DFT results

Task: estimate the PBE result for Ba2MnSbO6 (Fm-3m).
Answer: net spin moment 0.0 μB/atom

Task: estimate the r2SCAN+rVV10 result for cesium hexachloroselenate(IV) (P42/m).
Answer: net spin moment 0.0 μB/atom

Task: estimate the r2SCAN result for YMgPd (P-62m) (spin polarisation off).
Answer: formation energy from the elements -0.7 eV atom⁻¹

Q: What does r2SCAN+U give for Fe3O4F (C2)?
A: The theoretical direct band gap is 2.11 eV.

Task: estimate the HSE06 result for Pd3BrCl5 (Cm).
Answer: theoretical direct band gap 2.32 eV

Q: What does PBE give for SrSi6N8 (Imm2)?
A: The volume per atom is 12 Å³/atom.
As measured, SrSi6N8 (Imm2) has a volume of 11.64 Å³/atom (diffraction).

Q: What does r2SCAN+U give for KCrBr2F2 (C2/c)?
A: The ρ_calc is 3.26 g/cc and the energy relative to competing phases is 33 meV per atom.

Q: What does r2SCAN+U give for CsKMnGa4O9 (Cmcm)?
A: The volume per atom is 13 Å³/atom.

Task: estimate the r2SCAN result for Rb3NiO2 (P3121).
Answer: formation energy from the elements -1.1 eV atom⁻¹

Q: What does HSE06 give for Cs3Mg2F7 (I4/mmm)?
A: The theoretical energy gap is 8.6 eV.

Q: What does r2SCAN give for LaNiAl3 (I4mm)?
A: The formation energy from the elements is -0.6 eV atom⁻¹.

Task: estimate the r2SCAN result for orthorhombic perovskite scandium orthoaluminate.
Answer: shear modulus μ 131.6 GPa and tensile modulus 331 GPa
In the lab, ScAlO3 (Pnma) shows a shear modulus of 140 GPa (perovskite, isotropic aggregate).

Task: estimate the r2SCAN result for UPuO4 (P4/mmm).
Answer: largest site-resolved magnetic moment 4.06 μB, volume magnetization μ0M 0.88 T, magnitude of the spin polarisation P at the Fermi energy 100 % and min(E_non-FM) − EFM 20 meV per magnetic atom

Q: What does r2SCAN give for BaPbTc2O6 (Fm-3m)?
A: The largest site-resolved magnetic moment is 1.50 μB, the volume magnetization μ0M is 0.00 T and the min(E_non-FM) − EFM is -406 meV per magnetic atom.

Task: estimate the r2SCAN+rVV10 result for K3FeO3 (C2/m).
Answer: ρ_calc 3.02 g/cc, energy relative to competing phases 10 meV per atom and atomisation energy per atom 3.98 eV atom⁻¹

Q: What does PBE give for CeCu3Al6 (Amm2)?
A: The formation energy from the elements is -0.2 eV atom⁻¹.

Q: What does HSE06 give for LuZn2PS2 (P63mc)?
A: The theoretical energy gap is 1.9 eV.

Q: What does HSEsol give for Na2CdSiS4 (I-4)?
A: The theoretical direct band gap is 4.06 eV, the ρ_calc is 2.76 g/cc and the energy relative to competing phases is 18 meV per atom.

Q: What does a study of an altermagnet's splitting in HSE06 (with r2SCAN's k-mesh correction) give for Mn2O(AsO4) (C2/c) (remark: from a coarse k-mesh)?
A: The HSE06 mean altermagnetic band splitting is 0.069 eV.

Q: What does PET-OMat, harmonic (on a structure that the potential relaxed and DFT didn't) give for MgV2O4 (I-4)?
A: The lowest Γ-point optical phonon frequency from a machine-learned potential (negative if imaginary) is 194 cm⁻¹, the ML-potential frequency of the top Gamma-point phonon excluding the LO shift is 593 cm⁻¹, the lowest cell-doubling zone-boundary phonon frequency (MLIP, imaginary modes shown as negative) is 48 cm⁻¹, the MLIP minimum phonon frequency ω_min (negative if imaginary, otherwise 0) is 0 cm⁻¹, the upper limit of the phonon spectrum predicted by an ML potential is 647 cm⁻¹ and the average vibrational frequency calculated with a machine-learned force field is 351 cm⁻¹.

Task: estimate the r2SCAN+U result for Cs3FeO(PO4) (Cc).
Answer: formation energy from the elements -2.1 eV atom⁻¹

Q: What does PBE give for Na2MgBeN2 (Cmc21)?
A: The net spin moment is 0.0 μB/atom.

Task: estimate the r2SCAN result for NaMgSc3F12 (P3).
Answer: formation energy from the elements -4.0 eV atom⁻¹

Task: estimate the PBE result for Li2Cu2HfSe4 (Pban).
Answer: formation energy from the elements -0.8 eV atom⁻¹